Computed values

Bi1 In4 P2 Sb1 [Pmm2, #25]
functional: revTPSS
cell volume per atom: 31 Å3/atom

K3 Mg1 P2 Rb1 [R3m, #160]
functional: PET-MAD-S 1.6 (machine-learned potential)
formation energy per atom: -0.5 eV atom⁻¹

C1 Si1 [P-4m2, #115], +0.5% biaxial strain in the (001) plane
functional: GFN1-xTB (tight binding)
density of states within about 0.2 eV of the Fermi energy: 0.355 states/eV per atom
E_strain: 0.436 meV/atom
half-trace of the in-plane stress tensor (compression negative): 0.817 GPa

Mn1 S1 [Fm-3m, #225]
functional: PBEsol
remark: not the ground state
cell volume per atom: 15 Å3/atom
experiment: volume = 17.82 Å³/atom (diffraction)

Ba2SnAsBi [Cmc21]
functional: PBEsol
cell volume per atom: 36 Å3/atom

chalcopyrite CdSiAs2, -1.5% biaxial strain in the (100) plane
functional: HSE06
calculated smallest direct gap: 1.560 eV
directionally averaged hole effective mass (harmonic mean): 0.185 m_0
E_strain: 3.810 meV/atom
half-trace of the in-plane stress tensor (compression negative): -1.609 GPa
experiment: unstrained CdSiAs2 (chalcopyrite, I-42d): band gap = 1.55 eV

P1 Si1 Te2 Ti2 [P-4m2, #115]
functional: rVV10
density of states within about 0.2 eV of the Fermi energy: 0.355 states/eV per atom

Hf1 N8 Si5 [I-4, #82], +2% biaxial strain in the (001) plane
functional: B3PW91
calculated smallest direct gap: 5.101 eV

In2 O4 Yb1 [C2/m, #12], +1.5% shear strain between [0001] and [1-100]
functional: mTASK
remark: 4f levels left out
calculated band gap Eg: 1.9 eV

Mg3 S5 Se1 Zn3 [P1, #1], -2.4% uniaxial strain along [100]
functional: PET-OMAD-S (machine-learned potential)
cell volume per atom: 21 Å3/atom

Hg1 Mg1 S2 [Cm, #8], +2% biaxial strain in the (001) plane
functional: LDA
cell volume per atom: 24 Å3/atom

TeI4 [I41/amd], +2.25% uniaxial strain along [001], other dimensions held
functional: PBE0@PBE
calculated smallest direct gap: 3.156 eV